## Sr2BiI (R-3m)
r2SCAN+rVV10 results
bulk modulus K: 24 GPa

## α-MoTe2
r2SCAN+rVV10 results
calculated minimum direct energy gap: 1.13 eV
observed: smallest direct gap = 1.06 eV (roughly, as the A exciton's energy, at an unstated temperature, by spectroscopic ellipsometry, on exfoliated multilayer flakes)

## Ta2VRe2 (I4mm)
r2SCAN results
magnetic moment: 0.00 Bohr magnetons per atom

## Cs2RbInBiAs (Ima2), temperature: 300
Boltzmann equation in PET-MAD, on a structure that the potential relaxed and DFT didn't results
MLIP-BTE fraction of phonon thermal conductivity arising from intermode tunneling at room temperature: 20.61 %
relative weight of the four-phonon channel in the scattering of phonons that carry heat, from MLIP-based Boltzmann transport at room temperature: 13.3 %
mean free path above which phonons carry half of the heat at room temperature (Boltzmann transport, machine-learned potential): 11.8 nm

## BaSrBiAlO6 (F-43m)
r2SCAN results
bulk modulus K: 151 GPa

## In2Ti9N8 (P-3m1)
PBEsol results
average volume per atom: 11.0 Å3/atom

## SiPS (Pnma)
r2SCAN results
calculated energy gap: 1.64 eV

## La2ScAlO6 (R-3)
r2SCAN results
remark: without LO-TO splitting
highest-frequency Γ mode without LO–TO splitting: 731 cm-1